At the HSEsol level, tetragonal Rb2BeO2 (space group I4/mmm, tetragonal) shows a calculated smallest direct gap of 4.088 eV and a hole effective mass (harmonic mean over directions) of 2.034 m₀.
According to HSE, In3Al3As3N2Sb (space group Cm) has a calculated energy gap of 0.00 eV.
At the Stillinger-Weber (force field) level, Hg2Zn3S3Te2 (space group Cm) shows an atomic volume of 24.9 A^3/atom.
At the DFT-LDA level, tetragonal Hf2MoAg (space group P4/mmm, tetragonal) shows a lowest optical-branch frequency at the BZ center (negative for an imaginary mode) of 82.46 cm-1.
According to DD-r²SCANH+SOC, orthorhombic CsRb2MgBr5 (space group Immm, orthorhombic) (+0.75% biaxial strain in the (100) plane) has a calculated energy gap of 6.79 eV.
According to r²SCAN-L, rhombohedral Nb2Ni3Co (space group R-3m, rhombohedral) (at 7.5 GPa) has a N(E) within ~0.2 eV of EF of 1.565 states/eV per atom.
According to r²SCAN, PbYAgS2Se (space group Cmcm) (on the lattice of BaYAgS2Se) (remark: without LO-TO splitting) has a highest phonon wavenumber at q = 0 (without LO–TO splitting) of 262 cm-1.
At the PET-OMat-S (machine-learned potential) level, yuanjiangite (AuSn) (-1.2% biaxial strain in the (0001) plane) shows an energy relative to the unstrained structure of 2.102 meV/atom and a direction-averaged in-plane stress σip (positive for tension) of -1.232 GPa.
At the GFN1-xTB (tight binding) level, AlAs shows an atomic volume of 21.7 A^3/atom. As measured, it has a volume of 22.67 Å³/atom (diffraction).
At the r²SCAN+D3(BJ)-ATM level, CuMg2AlS4 (space group I-42m) shows a calculated energy gap of 2.67 eV.
According to HSE, trigonal Zn2C (space group P-3m1, trigonal) has a calculated energy gap of 0.00 eV.
At the SevenNet-l3i5 (machine-learned potential) level, orthorhombic TiRhAl4 (space group Cmmm, orthorhombic) shows an atomic volume of 18.2 A^3/atom.